tetragonal Cr1 N2 V2 W1 (P4mm) was studied in DFT (PBE), where its theoretical energy band gap equals 0.00 eV. hexagonal Ga1 In1 O6 Sc2 (P-6m2) was studied in PBEsol0, where its theoretical energy band gap equals 4.63 eV. CdCl2-type NiCl2 (R-3m) ((0001) biaxial strain, ε = -1%) was studied in rev-vdW-DF2, where its theoretical energy band gap equals 0.79 eV. Experimentally, unstrained NiCl2 (R-3m) has a band gap of 4.7 eV (single crystal, 100 K, photoconductivity). Within HSE06 hybrid DFT, B3Al5N8 (Pm) is found to have a theoretical energy band gap of 5.16 eV. trigonal Bi1 Ge1 Sb3 Te7 (P3m1) was studied in HSE06@PBE (remark: doubtful: the step to a band edge, which was taken from another method's bands, may not hold here), where its theoretical energy band gap equals 0.35 eV. trigonal Ni1 Ru2 (P-3m1) was studied in DFT (PBEsol), where its theoretical energy band gap equals 0.00 eV. A sheet of SnS2 was studied in DFT-LDA, where its theoretical energy band gap equals 0.67 eV. Within DFT (PBEsol), tetragonal O6 Pb2 Sn1 Ti1 (P4mm) is found to have a theoretical energy band gap of 1.05 eV. sphalerite ZnTe was studied in PBE+U, where its theoretical energy band gap equals 1.30 eV. As measured, it has a band gap of 2.28 eV (298 K). Within r2SCAN meta-GGA, tetragonal Ge2 Hf3 (P4/mbm) (uniaxially strained by +3.6% along [110], zero transverse strain) is found to have a theoretical energy band gap of 0.00 eV. As measured, unstrained Ge2 Hf3 (P4/mbm) has a band gap of 0 eV (metallic, no gap). cubic H6 Hf3 O4 Pb1 (Fm-3m) (at 12 GPa) was studied in HSE06@PBE, where its theoretical energy band gap equals 2.64 eV. Within r2SCAN meta-GGA, Ba2YTaO6 (Fm-3m) is found to have a theoretical energy band gap of 3.99 eV. Measurements on Ba2YTaO6 (Fm-3m) find a band gap of 4.6 eV (powder, diffuse reflectance). Within r2SCAN meta-GGA, cubic Cs2 F6 Ni1 Tl1 (Fm-3m) is found to have a theoretical energy band gap of 0.00 eV. Within DFT (PBEsol), rhombohedral B5 N6 Sb1 (R32) is found to have a theoretical energy band gap of 0.00 eV. trigonal S5 Se3 W4 (P3m1) ((0001) biaxial strain, ε = -3%) was studied in HSE06@PBE, where its theoretical energy band gap equals 1.18 eV. trigonal Fe1 Ni1 Te2 (P-3m1) ((10-10) biaxial strain, ε = -4.5%) was studied in DFT-LDA, where its theoretical energy band gap equals 0.00 eV. Within PBE+SOC, monoclinic Cl1 H2 Na2 Sb1 (Pm) (at 2 GPa) is found to have a theoretical energy band gap of 0.35 eV. Within DFT (PBEsol), rhombohedral Bi1 Mn2 O6 Sb1 (R3) (nonmagnetic calculation) is found to have a theoretical energy band gap of 0.00 eV. cubic Al1 N1 (Fm-3m) was studied in GW (G₀W₀@PBE), where its theoretical energy band gap equals 6.05 eV. Experiment gives Al1 N1 (phase not stated) a band gap of 6.2 eV (extrapolated to 0 K, Varshni fit). Within HSEsol, a sheet of O1 Sn1 is found to have a theoretical energy band gap of 3.89 eV. A sheet of Bi1 Sb1 Se3 was studied in TPSS, where its theoretical energy band gap equals 0.73 eV. monoclinic Mo1 Ni1 Ru2 (P2/m) was studied in DFT (PBEsol), where its theoretical energy band gap equals 0.00 eV. InAl2GaS6 (R3) was studied in HSE06@PBE, where its theoretical energy band gap equals 2.80 eV. β-GaS (P63/mmc) (started as P63/mmc) was studied in PBE+D3(BJ), where its theoretical energy band gap equals 1.56 eV. When GaS (P63/mmc) is measured, the band gap is 2.53 eV.